Computed values

PtZn [Pmmn, No. 59] by mBEEF => formation enthalpy -0.4 eV per atom
cubic Laves phase ScIr2, lattice fixed to that of UIr2 by CHGNet 0.3.0 (machine-learned potential) => polycrystalline longitudinal elastic wave velocity v_l 4.146 km s⁻¹, v_t (polycrystal) 1.534 km s⁻¹, θ_D^el 199.4 K
weberite-type Ag2Te2O7, +1.5% biaxial strain parallel to (001) by DFT-PBEsol (remark: doubtful: the average over energy may be far from the value at the Fermi level itself, and can even change the other way) => electronic DOS in a window of about ±0.4 eV centered on the Fermi energy 0.326 states/eV per atom
W2S3Se [Cm, No. 8], -1.2% biaxial strain parallel to (100) by rev-vdW-DF2 => volume per atom 18 Å³ per atom
Ca2MoO5 [C2, No. 5], -0.75% biaxial strain parallel to (001) by hybrid DFT (HSE06) => longest Ca bond length in the first coordination shell 2.630 Å, ε_⊥ (normal to the (001) plane) 0.509 %
V4Os3Co [P4/mmm, No. 123] by DFT-PBEsol => volume per atom 13 Å³ per atom
Mo2GaC MAX phase [P6_3/mmc, No. 194] by DFT (r2SCAN) => electronic DOS in a window of about ±0.2 eV centered on the Fermi energy 0.536 states/eV per atom
Si2SO3 [Cc, No. 9], ordered P1 structure with 54% unlike-atom pairs by hybrid DFT (HSE06) => calculated bandgap energy 6.1 eV
In4STe5 [C2/m, No. 12] by MACE-MPA-0 (machine-learned potential) => K_0 17 GPa
In2AlSb3 [Cmcm] by hybrid DFT (HSE06) (remark: doubtful: the cells may differ in a second way, such as a distortion that only some of them made, so their differences needn't come from the stated change) => electronic DOS in a window of about ±0.4 eV centered on the Fermi energy 0.348 states/eV per atom
Ga2TeSe [P63mc], -1.6% biaxial strain in the (0001) plane by HSE06@PBE => calculated bandgap energy 1.3 eV; vs observed: GaTe0.5Se0.5 (alloy, monoclinic, C2/m): band gap 1.8 eV (nanostructure, photoluminescence)
Cd6S2Se3Te [Cm, No. 8] by hybrid DFT (HSE06) => a-axis length 16.01 Å, lattice constant b 4.335 Å, c 10.32 Å, theoretical density 5.306 g/cm^3, average nearest-neighbour interatomic distance 2.612 Å, conventional-cell β 105.4 degrees
NiTa2Br12 [P-1] by DFT-PBEsol => maximum local spin moment 1.302 μB
Sr2PtAl [R3m, No. 160], -1.2% biaxial strain parallel to (0001) by mBEEF => electronic DOS in a window of about ±0.2 eV centered on the Fermi energy 0.766 states/eV per atom, average electron speed at the Fermi level 4.321 10⁵ m/s, ΔE vs. the undeformed cell 2.674 meV atom⁻¹, mean biaxial stress (tension positive) -0.973 GPa
LiH3N3C3Se3Cl [R3m, No. 160] by DFT (r2SCAN) => formation enthalpy -0.2 eV per atom
HfZr2NbS8 [I4/mmm] by mBEEF (remark: doubtful: it includes the strain energy of another functional's geometry) => formation enthalpy -1.1 eV per atom
Pt4Cu3 [R3, No. 146], -0.5% uniaxial strain parallel to [1-100] by DFT (r2SCAN) => electronic DOS in a window of about ±0.2 eV centered on the Fermi energy 0.752 states/eV per atom, ΔE vs. the undeformed cell 0.217 meV atom⁻¹, uniaxial normal stress (compression negative) -0.939 GPa
Rb2KAu3Bi2 [R-3m, No. 166], [0001], [11-20] shear strain component = +3% by WC => calculated smallest direct gap 1.143 eV
CuHfN2 [I4_1/amd, No. 141] by RPA@r2SCAN => formation enthalpy -0.7 eV per atom
MoW3Te8 [Pm, No. 6] by BEEF-vdW => electronic DOS in a window of about ±0.4 eV centered on the Fermi energy 0.282 states/eV per atom
La3In3ZrTe8 [R-3m, No. 166] by hybrid DFT (HSE06) => calculated smallest direct gap 0.187 eV
Mn3Ge [Pm-3m], -1.5% uniaxial strain along [001] by DFT (r2SCAN) => net magnetization 2.3 μB per atom; vs observed: unstrained Mn3Ge (D0_22, I4/mmm): saturation moment per atom 0.23 μB (298 K, composition Mn3.4Ge)
V2Sn [I4/mmm, No. 139], +1.5% biaxial strain parallel to (001) by PBEsol+DMFT => largest lasting magnetic moment of any d shell in the paramagnetic regime 0.246 μB, instantaneous d-shell moment (maximum over sites) 1.945 μB, quasiparticle mass enhancement 1.369
AgAlTiTe4 [I-4, No. 82] by BEEF-vdW (remark: doubtful) => reciprocal of the direction-averaged inverse hole effective mass 0.692 mₑ
Tl2BiO5 [C2/c], -2.25% uniaxial strain along [100], other dimensions held by DFT (r2SCAN) => electronic DOS in a window of about ±0.4 eV centered on the Fermi energy 0.188 states/eV per atom, uniaxial normal stress (compression negative) -3.566 GPa
rock salt LuBi, -1.5% uniaxial strain parallel to [001] by DFT (r2SCAN) => volume per atom 30 Å³ per atom
zinc blende InSb [F-43m, No. 216] by DFT (LDA) => Voigt–Reuss–Hill shear modulus 22.08 GPa, polycrystalline Young's modulus (Hill) 57.41 GPa, elastic stiffness coefficient c11 67.33 GPa, elastic stiffness coefficient c12 38.18 GPa, elastic stiffness coefficient c44 29.16 GPa, isotropic Poisson ratio (VRH) 0.300; vs observed: shear modulus 22.1 GPa (isotropic average of measured elastic constants), Young's modulus 61.9 GPa (zincblende, isotropic polycrystal average), C11 67.2 GPa (ZnS type, single crystal, adiabatic), C12 36.7 GPa (single crystal, 298 K, adiabatic), C44 30.2 GPa (single crystal, 300 K), Poisson's ratio 0.27 (sphalerite)
CsAg2AuS2 [C2/c, No. 15], lattice fixed to that of RbAg2AuS2 by DFT (LDA) (remark: doubtful) => electron effective mass 0.47 mₑ
Cu7Sn3 [C2/m, No. 12], +3% strain along the [001] axis, no transverse cell relaxation by DFT (r2SCAN) (remark: doubtful: the k-mesh, or the interpolation on it, may be too coarse) => ΔE vs. the undeformed cell 5.084 meV atom⁻¹, uniaxial normal stress (compression negative) 3.287 GPa
Fe2Ni [Immm, No. 71], -1% biaxial strain parallel to (010) by DFT-PBEsol => longest Ni bond length in the first coordination shell 2.587 Å, ε_⊥ (normal to the (010) plane) 1.517 %
Bi3SbTe6 [R-3m, No. 166], external pressure of 4 GPa by PBE0-1/3 => calculated bandgap energy 1.3 eV
GaInO3 [P2/m, No. 10] by DFT-PBEsol => calculated smallest direct gap 0.624 eV; vs observed: GaInO3 (β-Ga2O3 type, C2/m): band gap 3.3 eV (approximate)